ZnCdAl3GaO8 (No. 2) / MACE-MPA-0 (machine-learned potential) / bulk modulus B0 183 GPa
CrRe3Fe2Al2 (No. 69) / r²SCAN / bulk modulus B0 273 GPa
Pb4AsSbBr2 (No. 10) / GGA-PBEsol / bulk modulus B0 39 GPa
Hf4RhPd (No. 123) / PET-MAD-S 1.6 (machine-learned potential) / bulk modulus B0 126 GPa
Ag2CdO4 (No. 88) / GGA-PBEsol / bulk modulus B0 120 GPa
HfPtCuSi2 (No. 119) / MACE-MPA-0 (machine-learned potential) / bulk modulus B0 181 GPa
B8 baria, started as P63/mmc / GGA-PBEsol / bulk modulus B0 77 GPa; vs measured: BaO (Fm-3m): bulk modulus 75.4 GPa
LiYTe2 (No. 123) / GGA-PBEsol / bulk modulus B0 49 GPa
Ta3NbAs2P2 (No. 8) / GGA-PBEsol / bulk modulus B0 200 GPa
Ca2MgIn3Zn4 (No. 21) / PET-OMAD-S (machine-learned potential) / bulk modulus B0 51 GPa
In4GaP2Sb3 (R3m) / PET-OMat-S (machine-learned potential) / bulk modulus B0 43 GPa
Ti4WCo3 (No. 123) / GGA-PBEsol / bulk modulus B0 195 GPa
YSc4InN6 (No. 164) / PET-OMAD-S (machine-learned potential) / bulk modulus B0 191 GPa
Li3TaSe2Te2 (No. 35) / HISS / bulk modulus B0 9 GPa
InCu2Ga3O6 (No. 12) / GGA-PBEsol / bulk modulus B0 145 GPa
Rb4AuBr3 (No. 65) / GGA-PBEsol / bulk modulus B0 13 GPa
Li2Sc2STe3 (C2) / MACE-MPA-0 (machine-learned potential) / bulk modulus B0 21 GPa
ReNbB2 (No. 38) / GGA-PBEsol / bulk modulus B0 325 GPa
BiSbAlS4Cl (No. 8) / rVV10 / bulk modulus B0 36 GPa
HgAlPSe (R3m) / GGA-PBEsol / bulk modulus B0 68 GPa
NbPtSi (No. 62) / r²SCAN / bulk modulus B0 231 GPa
RbYTe2 (No. 164) / GGA-PBEsol / bulk modulus B0 30 GPa
NaLaBi2O6 (No. 146) / GGA-PBEsol / bulk modulus B0 95 GPa
LaIr2B2N (I4/mmm) / SevenNet-0 (machine-learned potential) / bulk modulus B0 245 GPa